| compound | symmetry | system | method | remark | result | experimental value |
|---|---|---|---|---|---|---|
| Rb2MoOCl5 | I4mm | on the lattice of K2MoOCl5 | LAK | - | calculated band gap Eg 1.71 eV | - |
| SrAu2GeS2Se2 | P2_12_12 | P21212 order with 54% unlike pairs | SevenNet-0 (machine-learned potential) | - | Debye temperature derived from elastic moduli 109.8 K | - |
| Ti4InN3 | P63/mmc | - | PBEsol | - | Hill-averaged shear modulus GH 141.1 GPa; Hill-averaged Young's modulus 343.7 GPa; C11 403.8 GPa; C12 103.4 GPa; C13 115.7 GPa; C33 354.1 GPa | - |
| CaInBr3 | R3m | - | r2SCAN | doubtful | directional harmonic mean hole mass ⟨1/mh*⟩⁻¹ 2.890 m_0 | - |
| Sn4SbAs2 | Ama2 | - | PBEsol | - | electronic DOS in a window of about ±0.4 eV centered on the Fermi energy 0.413 states/eV per atom; ΔE relative to the I-42m configuration 22.63 meV atom⁻¹ | - |
| CaMgAu2Si2 | P-3m1 | - | r2SCAN+rVV10 | doubtful: it includes the strain energy of another functional's geometry | formation energy from the elements -0.51 eV/atom | - |
| Mn2Ti3AlS8 | R-3m | - | r2SCAN | - | volume per atom 19.1 Å^3/atom | - |
| LuGaO3 | Imma | - | HSE03 | - | calculated min. direct gap 5.106 eV | - |
| CdHfF6 | R-3 | - | r2SCAN | doubtful: it relaxed to a cell whose proportions differ from the given one's by over 8% | volume per atom 15.9 Å^3/atom | - |
| BaCe2O4 | Cmcm | - | MACE-MPA-0 (machine-learned potential) | without LO-TO splitting | highest optical phonon frequency at Γ 386 cm⁻¹ | - |
| Mo3Rh4Ir | Cmm2 | - | PBEsol | without LO-TO splitting | highest optical phonon frequency at Γ 226 cm⁻¹ | - |
| BPH5Br | Cmc2_1 | - | r2SCAN+D3(BJ) | - | volume per atom 13.8 Å^3/atom | - |
| 6H-BaRuO3 | P6_3/mmc | - | HSE06 | - | calculated band gap Eg 0.00 eV | - |
| RuSn2 | I4/mcm | -0.8% uniaxial strain along [100] | PET-OMat-S (machine-learned potential) | - | volume per atom 20.0 Å^3/atom | unstrained RuSn2 (I4/mcm): volume 19.37 Å³/atom (diffraction) |
| BaSrCuP2 | Cmc2_1 | - | PBEsol | - | electronic DOS in a window of about ±0.2 eV centered on the Fermi energy 0.610 states/eV per atom | - |
| Cs2NaGaBr6 | Fm-3m | on the lattice of Cs2NaInBr6 | HSE06 | - | calculated min. direct gap 2.692 eV | - |
| C10Br8N2 | P2_1/c | at 3 GPa | LDA | - | calculated min. direct gap 1.984 eV | - |
| TaHfC2 | C2/m | - | PET-MAD-S 1.6 (machine-learned potential) | - | volume per atom 11.7 Å^3/atom | - |
| CsCuSe | P63/mmc | - | HSE12 | - | strong-absorption onset (α = 10 μm⁻¹) 2.826 eV; reflectivity R(λ = 589 nm) 18.77 %; real part of the complex refractive index at 589 nm 2.502; Im(ñ) at 589 nm 0.236; real part of the complex refractive index at 193 nm 2.058; Im(ñ) at 193 nm 1.171 | - |
| Ta2MoCo6Al3 | P4/mmm | - | PBEsol | - | formation energy from the elements -0.38 eV/atom | - |
| RbRuO3 | R-3m | on the lattice of KRuO3 | PBEsol+DMFT | - | calculated band gap Eg 0.00 eV | - |
| TiV4Cr | F-43m | - | HSE06 | - | electronic DOS in a window of about ±0.2 eV centered on the Fermi energy 1.148 states/eV per atom | - |
| Ti2Cr2CN3 | Cmm2 | +1.5% uniaxial strain along [001] | r2SCAN | - | calculated band gap Eg 0.00 eV | - |
| Mg3HgZn2S6 | P1 | P1 order with 47% unlike pairs | WC | doubtful: it includes the strain energy of another functional's geometry | formation energy from the elements -1.13 eV/atom | - |
| Cu4P3Te4 | P-1 | - | PET-OMAD-S (machine-learned potential) | without LO-TO splitting | highest optical phonon frequency at Γ 470 cm⁻¹ | - |
| Cu2Al3 | P-3m1 | +0.8% biaxial strain in the (10-10) plane | PBEsol | - | electronic DOS in a window of about ±0.2 eV centered on the Fermi energy 0.271 states/eV per atom; strain energy 1.013 meV atom⁻¹; mean biaxial stress (tension positive) 1.534 GPa | - |
| Hf7AlC2N2 | Pmm2 | - | r2SCAN-L | - | calculated band gap Eg 0.00 eV | - |
| Sc3IrO6 | R-3 | +0.5% biaxial strain in the (0001) plane | SevenNet-l3i5 (machine-learned potential) | - | strain energy 0.362 meV atom⁻¹; mean biaxial stress (tension positive) 0.949 GPa | - |
| C6H10O3 | P3_2 | at 8 GPa | r2SCAN+D3(BJ) | - | volume change -23.25 % | - |
| Mn5C3 | I4/mcm | - | r2SCAN | doubtful: a missing or small moment may come from starting with too little spin, or none | volume per atom 8.1 Å^3/atom | - |
| AlScPt2Ga2 | P-3m1 | on the lattice of MgScPt2Ga2 | LDA | - | electronic DOS in a window of about ±0.2 eV centered on the Fermi energy 0.427 states/eV per atom | - |
| A15 Nb3Si | Pm-3n | - | rSCAN | - | electronic DOS in a window of about ±0.2 eV centered on the Fermi energy 1.308 states/eV per atom | - |